BiTaO4 in P2/c by r2SCAN+rVV10 => computed smallest direct gap 3.132 eV; vs expt.: BiTaO4 (P-1): band gap 2.77 eV (powder, UV-visible diffuse reflectance)
rhombohedral CdGeCl₆ in R3̄, lattice parameters set to CdSnCl₆ values by DD-r2SCANH => computed smallest direct gap 3.641 eV
rhombohedral MgCd₄S₃Te₂ in R3m, ε_[0001] = +1.5%, uniaxial by HSE06 => computed smallest direct gap 0.942 eV, energy relative to the unstrained cell 1.166 meV/atom, uniaxial stress, positive in tension 0.972 GPa
rhombohedral LiScPb₂O₆ in R3 by AM05 => computed smallest direct gap 1.224 eV